Calculated properties

PbSi7C4Ge4 (P3m1), external pressure of 7.5 GPa by PET-OMat-S (machine-learned potential) → atomic volume 14.7 Å³ per atom
Pt6SbAs (I4mm) by DFT (LDA) → calculated VBM–CBM gap 0.00 eV
elemental selenium (P3_121) by PET-OMAD-S+D3(BJ) (machine-learned potential) (remark: without LO-TO splitting) → highest phonon wavenumber at q = 0 (without LO–TO splitting) 215 cm^-1 [expt.: highest zone-centre phonon 233 cm⁻¹ (trigonal, vibrational spectroscopy)]
TaNbRu5Rh (Pmm2) by DFT (r2SCAN) → N(E) within ~0.2 eV of E_F 1.045 states/eV per atom
europous oxide (Fm-3m), +1% strain applied along the [111] axis by DFT-PBE (remark: doubtful) → N(E) within ~0.2 eV of E_F 0.720 states/eV per atom, spin polarization near the Fermi level 83.77 %
Hf2TiMoN4 (R3m) by PET-OMAD-S (machine-learned potential) → bulk elastic modulus 248 GPa
AuCuSn2 (P-3m1) by DFT-PBEsol → atomic volume 20.6 Å³ per atom
NaBiCl4, sheet, +4% biaxial strain in its plane by PBEsol+D3 → conduction band minimum below the vacuum level 4.82 eV
AlB3N3P (Pmm2) by PBE+D3(BJ) (remark: doubtful) → hole effective mass (harmonic mean over directions) 0.461 m_0
CoNiGeSi (P4mm) by SevenNet-0 (machine-learned potential) → elastic stiffness coefficient c11 172.7 GPa, elastic stiffness coefficient c12 177.8 GPa, elastic stiffness coefficient c13 143.0 GPa, elastic stiffness coefficient c33 378.3 GPa, elastic stiffness coefficient c44 51.89 GPa
Pr3NiGa10 (Pmmm) by DFT-PBE (remark: 4f levels left out) → calculated band gap on the k-point mesh, which may exceed the true gap (0 if below 0.1 eV) 0.00 eV
zinc-blende carborundum, (001)-plane biaxial strain: -2% by GFN1-xTB (tight binding) → strain energy per atom 10.12 meV/atom, mean in-plane normal stress in the tension-positive convention -7.313 GPa
Ti3MoSi4 (Pmmm), (010)-plane biaxial strain: -1.5% by DFT-PBEsol → maximum first-shell bond length around silicon 2.881 Å, strain component in the direction normal to (010) 1.920 %
Ti3Ta3Al2C4 (P-3m1), under +4.5% shear between [1-100] and [0001] by DFT-PBEsol → mean nearest-neighbour (NN) spacing 2.214 Å, shortest center-to-vertex distance in the Ta coordination polyhedron 2.124 Å, maximum first-shell bond length around tantalum 2.232 Å
LaPt2B (P6222) by DFT (r2SCAN) → N(E) within ~0.4 eV of E_F 0.298 states/eV per atom
Nb3Ta3Al2 (R32) by DFT-PBEsol (remark: doubtful) → N(E) within ~0.2 eV of E_F 1.400 states/eV per atom